At the rev-vdW-DF2 level, Bi4Se4TeS (C2/m) shows a volume of 29 Å³ per atom.

According to ADP (force field), Nb (Im-3m) (-1.6% biaxial strain in the (110) plane) has a volume of 17 Å³ per atom. In experiments on unstrained Nb (Im-3m), the volume is 17.98 Å³/atom (diffraction).

At the PBEsol+D3 level, B4P2AsSb (P3m1, #156) shows a volume of 14 Å³ per atom.

According to MACE-MPA-0 (machine-learned potential), CaCoRuGe2 (I-4m2) (+0.8% uniaxial strain along [001]) has a volume of 18 Å³ per atom.

At the MACE-MPA-0 (machine-learned potential) level, intermetallic MgTiAg4 (Cmmm, #65) (uniaxially strained by -0.75% along [100]) shows a volume of 18 Å³ per atom.

At the PET-OMat-S (machine-learned potential) level, the potassium silver chloride KAgCl3 (R-3c, #167) ((0001) plane strained biaxially by -1.6%) shows a volume of 26 Å³ per atom.

At the DFT (PBEsol) level, the scandium cobalt gallium germanide Sc3CoGa3Ge2 (P-62m, #189) shows a volume of 16 Å³ per atom.

According to DFT (PBEsol), the lanthanum zinc silicide LaZnSi2 (P21/m, #11) has a volume of 19 Å³ per atom.

At the PET-OMat-S+D3(BJ) (machine-learned potential) level, Cd2Zn3S2Te3 (R3m, #160) shows a volume of 27 Å³ per atom.

At the DFT (r2SCAN) level, Ba3Sr3Ir3Al2Ga (Cm, #8) (uniaxially strained by -0.8% along [010]) shows a volume of 35 Å³ per atom.

According to r2SCAN+rVV10, GeSb6S10 (R-3m, #166) has a volume of 24 Å³ per atom.

At the r2SCAN+rVV10 level, Hf2SeS (P-3m1, #164) shows a volume of 18 Å³ per atom.